Simulation summary

[DFT-HSE06] wurtzite indium arsenide: calculated band gap = 0.4 eV [experimental value: InAs (wurtzite, P63mc): band gap = 0.44 eV (nanostructure, 300 K, polarized photocurrent spectroscopy)]
[DFT-HSE06] CInTiV (space group No. 164): calculated band gap = 0.0 eV
[DFT-HSE06] W3Al2 (space group P4/mbm): density of states within about 0.2 eV of the Fermi level = 0.503 states/eV per atom
[MACE-MPA-0 (machine-learned potential)] Nb4Mo3Ir (space group Pmmm) (remark: without LO-TO splitting): highest zone-center phonon = 237 cm-1
[DFT (LDA)] ordered Sn₀.₁Ge₀.₃Si₀.₆ (space group No. 44) (remark: doubtful: the gap is so narrow that the bands may be crossed or inverted): calculated band gap = 0.1 eV
[DFT-r2SCAN] CsS₂Sb (space group No. 160) (remark: without LO-TO splitting): highest zone-center phonon = 253 cm-1
[DFT-r2SCAN] ordered Mg₀.₅Zn₀.₅Te (space group No. 115), +1.2% uniaxial deformation along [001]: energy relative to the unstrained cell = 0.445 meV/atom, uniaxial stress, positive in tension = 0.419 GPa
[DFT (LDA)] Ni₃Ta (space group No. 59): calculated band gap = 0.0 eV